{"compound": "monoclinic C₄H₄N₆O₅", "space_group": "P2₁/c", "method": "r2SCAN+rVV10", "volume [Å^3/atom]": 9.3, "experiment": "volume 9.84 Å³/atom (294 K, diffraction)"}
{"compound": "tetragonal SrIn₃Al", "space_group": "I4mm", "method": "DFT (r2SCAN)", "shear modulus G [GPa]": 17.8, "modulus of elasticity [GPa]": 47.2, "lateral contraction ratio ν": 0.33, "ρ [g/cc]": 5.61, "incompressibility K [GPa]": 45.4, "elastic anisotropy index Aᵁ": 1.2}
{"compound": "tetragonal Ti₃Rh₁₂Sn", "space_group": "P4/mmm", "method": "DFT (r2SCAN)", "lightness in the CIE L*a*b* color space": 84, "redness (a*)": 2, "color parameter b*": -3, "C*": 3}
{"compound": "orthorhombic LiCaSi₂", "space_group": "Pnma", "method": "DFT (r2SCAN)", "ρ × λ (worst axis) [×10⁻¹⁶ Ω m²]": 47.8}
{"compound": "CuFeTeO6", "space_group": "P42nm", "method": "hybrid DFT (HSE06)", "largest sphere-integrated Fe moment magnitude [Bohr magnetons]": 4.01, "largest sphere-integrated Cu moment magnitude [Bohr magnetons]": 1.11}
{"compound": "trigonal NbMoGaC", "space_group": "P3̄m1", "method": "DFT (r2SCAN)", "partial DOS of Nb 4d states at EF per eV and Nb atom": 0.73, "partial DOS of Mo 4d states at EF per eV and Mo atom": 0.73, "partial DOS of Ga 4s states at EF per eV and Ga atom": 0.072, "partial DOS of Ga 4p states at EF per eV and Ga atom": 0.16, "partial DOS of C 2p states at EF per eV and C atom": 0.11}
{"compound": "La2Ga3", "space_group": "Cmce", "method": "DFT (r2SCAN)", "⟨q_Bader⟩(La) [e]": 1.25, "⟨q_Bader⟩(Ga) [e]": -0.84}
{"compound": "monoclinic HgAuAsS₃", "space_group": "Cc", "method": "r2SCAN+rVV10", "As 4p orbital occupancy per atom": 2.8, "S 3p orbital occupancy per atom": 4.6, "sulfur 3p band centre (filled states only, valence band top at zero) [eV]": -3.19}
{"compound": "γ-Na₂UF₆", "method": "r2SCAN+U", "ΔE_hull [meV atom⁻¹]": 12, "ρ [g/cc]": 5.30, "experiment": "density 5.06 g/cm³ (γ, orthorhombic, X-ray diffraction)"}
{"compound": "rhombohedral Hf₂CBi₂", "space_group": "R3̄m", "method": "r2SCAN+rVV10", "absorption cross section per unit volume of a small sphere in water from 400 to 700 nm [μm²/μm³]": 14, "absorption cross section per unit volume of a small sphere in water from 700 to 1350 nm [μm²/μm³]": 4.9}
{"compound": "trigonal tristrontium magnesium disilicate", "space_group": "P3̄m1", "method": "DFT (r2SCAN)", "average QTAIM atomic volume of Sr [Å3]": 16.2, "average QTAIM atomic volume of Mg [Å3]": 4.5, "average QTAIM atomic volume of Si [Å3]": 2.7, "average QTAIM atomic volume of O [Å3]": 14.9}
{"compound": "monoclinic bismuth ferrite", "space_group": "C2/m", "method": "r2SCAN+U", "magnetic moment [Bohr magnetons per atom]": 0.00, "experiment": "BiFeO3 (perovskite): saturation moment per atom 0.01 μB (in a saturating field, 5 K, weak ferromagnetism of canted antiferromagnet, epitaxial film, SQUID magnetometry)"}
{"compound": "cubic PdSbF₆", "space_group": "Fm3̄m", "method": "DFT (r2SCAN)", "solar absorptance of an opaque sample [%]": 65, "T_vis of a 10 nm film [%]": 94, "average interband ε₂ between 800 and 2500 nm": 6.3}
{"compound": "monoclinic Sr₄Pd₂In₃", "space_group": "C2/m", "method": "DFT (r2SCAN)", "Pd–In nearest-neighbor distance [Å]": 2.81, "Sr–Pd nearest-neighbor distance [Å]": 3.07}
{"compound": "orthorhombic MnCo₅", "space_group": "Cmmm", "method": "DFT (r2SCAN)", "smallest cobalt–cobalt separation d_min [Å]": 2.41, "Mn–Co nearest-neighbor distance [Å]": 2.54}
{"compound": "monoclinic MgPuO₄", "space_group": "P2₁/c", "method": "DFT (r2SCAN)", "b-axis electron effective mass [m₀]": 2.2, "electron mass parallel to the c-axis [m₀]": 3.1}